DFT results

| Compound | Symmetry | Case | Theory | Remark | Result | expt. |
|---|---|---|---|---|---|---|
| ClSbSr2 | P4/mmm, #123 | - | PBE | - | volume 35.4 Å3/atom | - |
| CrN3NbZr | I4mm, #107 | - | AM05 | not the ground state | net magnetic moment μ 0.38 μB per atom | - |
| O6Pb2ScTa | Amm2, #38 | under uniaxial strain of +1% in the [001] direction, other dimensions fixed | PBEsol0 | - | calculated direct gap E_g,dir 4.572 eV | - |
| GaIn2N3 | P3m1, #156 | - | PBE | doubtful | elastic stiffness coefficient c44 52.80 GPa; ν_VRH 0.302; empirical Vickers hardness estimate 9.094 GPa; polycrystalline longitudinal elastic wave velocity v_l 5.736 km s⁻¹; polycrystalline shear wave velocity 3.053 km s⁻¹; θ_D^el 415.3 K | - |
| TaTi2N3 | R32 | - | r2SCAN | - | near-Fermi-level density of states (DOS, window half-width ≈ 0.2 eV) 0.749 states/eV per atom | - |
| SrMn2As2 | P-3m1 | - | PBEsol | - | formation energy per atom -0.51 eV atom⁻¹ | - |
| alpha-MnAs | P63/mmc | - | rSCAN | - | calculated E_gap 0.00 eV | band gap 0 eV (a metal, no gap) |
| C4Ta5Ti3 | P3m1, #156 | (0001)-plane biaxial strain: -1% | r2SCAN | - | relative change in the (0001) interplanar spacing 0.555 % | - |
| HfTiO4 | I-4m2 | +1.5% biaxial strain in the (001) plane | PET-MAD-S 1.6 (machine-learned potential) | - | volume 12.8 Å3/atom | - |
| As2Ba | P6/mmm, #191 | - | PW91 | doubtful | average v_F 3.841 10⁵ m/s | - |
| BaCaO6Ti2 | P4/mmm, #123 | - | r2SCAN | - | effective mass of electrons 0.63 m0 | - |
| Al3NPSb | Cm | - | PBEsol+D3 | - | near-Fermi-level density of states (DOS, window half-width ≈ 0.2 eV) 0.157 states/eV per atom | - |
| AgCrS2 (silver chromium disulfide) | P-3m1, #164 | - | PBEsol+U | - | largest single-site spin moment (m_max) 2.920 μ_B | AgCrS2 (R3m): ordered moment 2.66 μB (for Cr, 1.5 K, neutron powder diffraction) |
| rock-salt sodium bromide | Fm-3m, #225 | - | r2SCAN | - | length of lattice vector a 5.939 Å; mass density 3.263 g/cm^3; mean nearest-neighbour (NN) spacing 2.969 Å | a = 5.96 Å (cubic, single crystal), density 3.202 g/cm³ (B1) |
| GaAl5P3As3 | P3m1 | - | PET-OMat-S (machine-learned potential) | without LO-TO splitting | ω_max(Γ) 441 cm^-1 | - |
| AsGa2N | P-4m2, #115 | - | PBEsol | - | elastic stiffness coefficient c44 68.74 GPa | - |
| AgTl4 | Im-3m | at 2 GPa | PBE | doubtful | near-Fermi-level density of states (DOS, window half-width ≈ 0.2 eV) 0.432 states/eV per atom | - |
| TiNbCN | P4/mmm | - | PBEsol | - | wavenumber of the lowest-lying optical phonon at the Brillouin zone centre (negative if imaginary) 240.4 cm^-1 | - |
| Br10K3ORe2 | I4/mmm, #139 | under uniaxial strain of -3% in the [001] direction, other dimensions fixed | MACE-MPA-0 (machine-learned potential) | - | total energy per atom referenced to zero strain 1.841 meV atom⁻¹; uniaxial stress σ (positive in tension) -0.559 GPa | - |
| SnSe2 (tin diselenide) | - | atomically thin sheet | PBE | - | CBM depth below vacuum 5.63 eV | - |
| In2PSb | R3m | +2% biaxial strain in the (0001) plane | r2SCAN | doubtful | near-Fermi-level density of states (DOS, window half-width ≈ 0.2 eV) 0.035 states/eV per atom | - |
| ordered Si2.5Ge0.5C2 | I-4, #82 | (001)-plane biaxial strain: +0.5% | PBE | - | volume 12.3 Å3/atom | - |
| Cd3O4Pb | I4mm, #107 | - | rVV10 | - | formation energy per atom -0.95 eV atom⁻¹ | - |
| As2MoV | P-6m2, #187 | - | PBE | - | calculated E_gap 0.00 eV | - |